First-principles data

Task: estimate the anisotropic Eliashberg theory in r2SCAN result for ZrMoGe (Pnma, orthorhombic).
Answer: anisotropic Eliashberg Tc with the r2SCAN functional (incl. SOC correction, if any) 0.0 K

Task: estimate the r²SCAN result for YRu3B2 (P6/mmm, hexagonal).
Answer: volume 13.1 Å³/atom
Experiment gives it a volume of 13.13 Å³/atom (diffraction).

Task: estimate the an optimally tuned hybrid with spin-orbit coupling result for defect chalcopyrite CdGa2Te4.
Answer: calculated electronic band gap 1.86 eV

Q: What does r2SCAN+rVV10 give for Bi2SnTe4 (R-3m, rhombohedral)?
A: The calculated minimum direct band gap is 0.66 eV.

Task: estimate the r²SCAN result for SrAg2In5 (Immm, orthorhombic).
Answer: volume 25.1 Å³/atom

Task: estimate the r²SCAN result for Y6SbO12 (R-3, rhombohedral).
Answer: E_form -3.38 eV atom⁻¹

Q: What does HSEsol give for K2HgSnTe4 (I-42m, tetragonal)?
A: The E_form is -0.67 eV atom⁻¹.

Q: What does r²SCAN give for MgBe2N2(10-11) surface (P-3m1, trigonal)?
A: The ionization energy is 4.10 eV.

Task: estimate the r2SCAN+U result for LiHgVO4 (Cmcm, orthorhombic).
Answer: magnetization M 0.00 Bohr magnetons per atom

Q: What does r²SCAN give for Li2C2 (Immm, orthorhombic)?
A: The phonon thermal conductivity κ_ph in the direction where it is highest, from the Boltzmann equation with r2SCAN at 300 K is 11.59 W/(m·K).

Task: estimate the r2SCAN+rVV10 result for μ-Ta6Ni7(10-14) surface.
Answer: surface energy γ 3.14 J m-2

Task: estimate the r2SCAN+rVV10 result for PbAl2S4 (Cccm, orthorhombic).
Answer: magnetization M 0.00 Bohr magnetons per atom

Task: estimate the r²SCAN result for Sc2TeS (R3m).
Answer: incompressibility 86 GPa

Q: What does r²SCAN give for Zr3GeO8 (I-42m, tetragonal)?
A: The volume is 11.0 Å³/atom.
Experiment gives Zr3GeO8 (I-42m) a volume of 10.91 Å³/atom (diffraction).

Task: estimate the Boltzmann equation in r2SCAN+rVV10 result for wurtzite MgSe (P63mc).
Answer: r2SCAN BTE coherent share of κ_lat at 300 K 0.00 %, max/min LTC anisotropy at 300 K (DFT-r2SCAN + BTE) 1.18, worst-direction phonon thermal conductivity k_ph at 300 K (Boltzmann transport, r2SCAN) 21.99 W/(m·K), average phonon broadening relative to mode frequency at 300 K from the BTE with the r2SCAN functional 0.70 % and average lattice thermal conductivity at 300 K (r2SCAN+rVV10) 23.3 W/(m·K)

Q: What does r²SCAN give for orthorhombic Ru2Sn3?
A: The E_form is -0.15 eV atom⁻¹.